First-principles data

[r2SCAN] wurtzite GaAs (P63mc): volume = 22.9 Å³ per atom [experimental value: GaAs (F-43m): volume = 22.59 Å³/atom (diffraction)]
[PET-MAD-S 1.6 (machine-learned potential)] Ca2ZnN2 (#139), +1.6% biaxial strain in the (001) plane: volume = 16.4 Å³ per atom [experimental value: unstrained Ca2ZnN2 (I4/mmm): volume = 16.26 Å³/atom (diffraction)]